r²SCAN gives aluminium tantalate [C2/m] (temperature: 300) a lattice thermal conductivity along the most conductive direction at 300 K (r2SCAN) of 22.99 W m-1 K-1, an isotopically pure average lattice thermal conductivity at 300 K (r2SCAN, BTE) of 17.54 W m-1 K-1, a τ_4ph⁻¹/τ_tot⁻¹ for heat-carrying modes (r2SCAN-BTE, T = 300 K) of 3.3 %, a κ-weighted median phonon MFP (r2SCAN, BTE, 300 K) of 104.2 nm, a phononic thermal conductivity κ_ph parallel to the crystallographic a axis at 300 K from the BTE at the r2SCAN level of 14.69 W m-1 K-1 and a b-axis κ_l at T = 300 K obtained by solving the BTE with the r²SCAN functional of 22.99 W m-1 K-1. Experiment gives it a thermal conductivity of 3.9 W/(m K) (polycrystal, 94.5% dense, 298 K, laser flash with DSC heat capacity). r²SCAN predicts that κ-carbide AlCo3C has a heat of formation of -0.10 eV per atom. r²SCAN predicts that SnNb5 [Cmmm] has a mass per unit volume of 8.72 g/cm^3, an energy above the convex hull of competing phases of 28 meV atom⁻¹, a cohesive energy (E_coh) of 6.03 eV per atom and a density of states at the Fermi level of 0.82 per eV per atom. Boltzmann equation in r2SCAN+U gives CuAg2GeO4 [C2/m] (temperature: 300) a mean relative phonon linewidth at 300 K (BTE, r2SCAN+U) of 1.34 % and a proportion of κ_lat due to intermode phonon tunnelling at 300 K (Boltzmann transport, r²SCAN+U) of 1.70 %. r2SCAN+DMFT at 600 K with a fixed double counting predicts that CoFe3B4 [Pm] has a relative change in resistivity for a tenfold reduction in the assumed scattering rate of 23 % and an electronic thermal conductivity κ_e in the paramagnetic state at 600 K from DMFT of 9.8 W m-1 K-1. r²SCAN gives Dy6IrSe5 [C2/m] a room-temperature resistivity of 127.7 uOhm cm. optB86b-vdW predicts that gold monosulfide [C2/m] has a heat of formation of -0.06 eV per atom. ensemble Monte Carlo (on r2SCAN's valleys corrected by HSE06, with an input set by hand) predicts that OsAsP [P2/m] (bands: hse06, direction: fastest, kelvin: 300, field: 100, length: 50, mass: 0.24) (remark: with an input chosen by hand) has an electron mobility parallel to the electric field (Monte Carlo) of 420 cm² V⁻¹ s⁻¹.